According to HSE06, FeAlF6 (space group R-3, No. 148) has a calculated energy gap of 5.63 eV. According to r²SCAN, CuPdO2 (space group I41/amd) has an E_f of -0.68 eV atom⁻¹. At the HSE06 level, Li2MnO2 (space group I2_12_12_1, No. 24) shows a mean atomic volume of 10.2 Å³ per atom. In experiments on Li2MnO2 (P-3m1), the volume is 9.38 Å³/atom (diffraction). According to PBE, CsRbSr2F6 (space group R3, No. 146) has a mean atomic volume of 23.7 Å³ per atom.